cubic ordered Mg$_{0.25}$Zn$_{0.75}$S (space group P$\bar{4}$3m)
functional: a calculation of effective masses (r2SCAN on HSE06's structure, without spin-orbit coupling)
splitting between the spin-up and spin-down conduction band minima: 0.00 eV
vertical energy gap from the conduction band edge to the next band up: 1.00 eV
closest approach in energy of the top valence band to the next lower band around the VBM: 0.00 eV
lowest hole effective mass in any crystal direction: 0.94 m₀
highest hole effective mass in any crystal direction: 0.94 m₀
depth of the highest opposite-spin valence state below the valence band maximum: 0.00 eV

trigonal scandium titanium oxide (ScTiO) (space group P3m1)
functional: DFT-r2SCAN
calculated bandgap energy: 0.00 eV

FeSi-type GeRu
functional: DFT-PBEsol
volume per atom: 14.1 Å³/atom

AgIn2AsSe2 (space group I-4m2)
functional: DFT-r2SCAN
density: 5.59 g/cm³
formation energy with respect to competing phases: 10 meV per atom
crystal binding energy relative to isolated atoms: 3.08 eV atom⁻¹

tetragonal AsGaSi$_2$ (space group I$\bar{4}$2d)
functional: DFT-HSE06
calculated direct gap E$_g$^dir: 1.20 eV

triclinic lithium nickel oxide (Li$_3$Ni$_5$O$_{10}$) (space group P$\bar{1}$)
functional: r2SCAN+U
volume per atom: 9.2 Å³/atom

Zn2GeTe4 (space group I-4)
functional: DFT-HSE06
calculated bandgap energy: 1.14 eV

monoclinic magnesium hafnium oxide (Mg$_2$HfO$_4$) (space group C2/m)
functional: DFT-r2SCAN
lattice thermal conductivity along the most conductive direction at 300 K (BTE, r2SCAN): 17.31 W/m-K

Mn4Ta2O9 (space group P-3c1)
functional: DFT-r2SCAN
calculated Kane energy at the minimum direct band gap: 0.09 eV

orthorhombic gadolinium tungsten oxide (Gd$_2$W$_3$O$_{12}$) (space group Pbcn)
functional: r2SCAN+U
bulk modulus K: 34 GPa

GdRuGa3 (space group Pm-3m)
functional: r2SCAN+rVV10
modulus of elasticity in shear: 68 GPa
E-modulus: 173 GPa

tetragonal titanium tin oxide (TiSn$_4$O$_{10}$) (space group P4$_2$/mnm), temperature: 300
functional: DFT-PBEsol
κ$_L$ along the c axis at 300 K from the phonon BTE with PBEsol: 18.47 W/m-K

Th2AsN2 (space group P-3m1)
functional: phonons alone in r2SCAN, at 300 K
electron λ$_{mfp}$ (300 K, r2SCAN): 2.0 nm

orthorhombic rubidium lanthanum cadmium telluride (RbLaCdTe$_3$) (space group Cmcm)
functional: r2SCAN+rVV10
bulk modulus K: 20 GPa

HfNiSn half-Heusler
functional: Boltzmann equation in r2SCAN
wave-like tunneling fraction of the lattice thermal conductivity at 300 K from the Boltzmann transport equation with r2SCAN: 0.41 %
κ$_L$ anisotropy (max/min) at 300 K from the r²SCAN phonon BTE: 1.00
worst-direction phonon thermal conductivity k$_{ph}$ at 300 K (Boltzmann transport, r2SCAN): 19.05 W/m-K
r2SCAN BTE mode-averaged phonon linewidth normalized by frequency at 300 K: 0.53 %
Tr(κ$_L$)/3 (r2SCAN, T = 300 K): 19.05 W/m-K
expt.: thermal conductivity = 6.7 W/(m K) (half-Heusler, 298 K)

Sc2Si (space group Pnma)
functional: DFT-PBEsol
modulus of elasticity in shear: 50 GPa
E-modulus: 126 GPa

tetragonal intermetallic Mn$_2$Fe$_5$Al (space group I4/mmm)
functional: time-dependent r2SCAN
main peak position of the TDDFT energy-loss function: 22.3 eV

monoclinic intermetallic Th$_4$OsBi$_3$ (space group P2/c), (121) facet
functional: r2SCAN+rVV10
E$_{surf}$: 0.87 J/m²

Ti4SiC2 (space group Cmcm)
functional: DFT-r2SCAN
a* − b*: 0.8

perovskite CoO$_3$Sr
functional: DFT-r2SCAN
volume per atom: 11.0 Å³/atom
expt.: volume = 11.23 Å³/atom (diffraction)

hexagonal ruthenium oxide (RuO$_3$) (space group P6$_3$22)
functional: DFT-r2SCAN
ΔH$_f$: -0.83 eV atom⁻¹

CuSn4S8 (space group F-43m), (110) surface
functional: DFT-r2SCAN
E$_{surf}$: 0.19 J/m²

cubic platinum aluminum germanide (PtAlGe) (space group F$\bar{4}$3m)
functional: DFT-r2SCAN
volume per atom: 17.3 Å³/atom

tetragonal intermetallic Y$_4$Ni$_3$Al$_{16}$ (space group P4/mmm)
functional: DFT-r2SCAN
modulus of elasticity in shear: 69 GPa
E-modulus: 168 GPa

monoclinic ordered Ta$_{0.3}$Nb$_{0.7}$ (space group C2/m)
functional: DFT-r2SCAN
intermediate-to-maximum principal plasma frequency ratio: 1
α$_{sol}$ (flat surface): 31 %
luminous transmittance in daylight (200 nm film): 0.00 %
LSPR quality factor −ε′/ε″ (λ = 555 nm): 0.00
reflectance at 555 nm: 48 %
reflectivity difference ΔR between polarisations at λ = 555 nm: 0 points

matlockite-type BaBrF (space group P4/nmm), temperature: 300, grain: 20
functional: Boltzmann equation in PET-MAD, on a structure that the potential relaxed and DFT didn't
average lattice thermal conductivity at 300 K from the Boltzmann transport equation with a machine-learned potential: 2.18 W/m-K
BTE-calculated κ$_{latt}$ in the direction of easiest heat flow at 300 K (ML interatomic potential): 2.50 W/m-K
smallest principal value of the MLIP-based BTE lattice thermal conductivity tensor at 300 K: 1.55 W/m-K
max-to-min anisotropy ratio of the phonon thermal conductivity at 300 K from BTE calculations with a machine-learned force field: 1.61
κ$_L$,avg (300 K, isotopically pure, BTE, MLIP): 2.19 W/m-K
MLIP-BTE average phonon linewidth normalized by frequency at 300 K: 2.72 %

tetragonal BPSi$_2$ (space group I$\bar{4}$2d)
functional: r2SCANh
volume per atom: 15.1 Å³/atom

rhombohedral AsSSc$_2$ (space group R$\bar{3}$m)
functional: G0W0 from r2SCAN
inelastic lifetime τ of 2 eV electrons in the G0W0 approximation: 2.84 fs
mean free path for inelastic scattering of 2 eV electrons at the G0W0 level: 0.7 nm
mean free path for inelastic scattering of 5 eV electrons at the G0W0 level: 0.6 nm
τ$_h$ at 2 eV (G₀W₀): 17.2 fs
inelastic mean free path (IMFP) of 2 eV holes from G₀W₀: 6.6 nm

monoclinic holmium beryllium sulfide (Ho$_6$BeS$_5$) (space group C2/m), (131) facet
functional: DFT-r2SCAN
work function: 2.78 eV

trigonal cadmium selenide (CdSe) (space group P3$_2$21), temperature: 600, bands: hse06, doping: 21
functional: Boltzmann transport with scattering in proportion to the density of states (r2SCAN's bands fitted to HSE06's, with spin-orbit coupling)
p-type Seebeck coefficient S (p = 10²¹ cm⁻³, T = 600 K, τ⁻¹ ∝ DOS): 15 uV/K

tetragonal CuFSrTe (space group P4/nmm)
functional: DFT-HSE06
volume per atom: 21.0 Å³/atom

monoclinic gallium niobium oxide (GaNbO$_4$) (space group C2/m)
functional: r2SCAN with the gap of HSE06, with independent particles
k (film, λ = 365 nm): 0.00
365 nm refractive index (RI) of the film: 2.13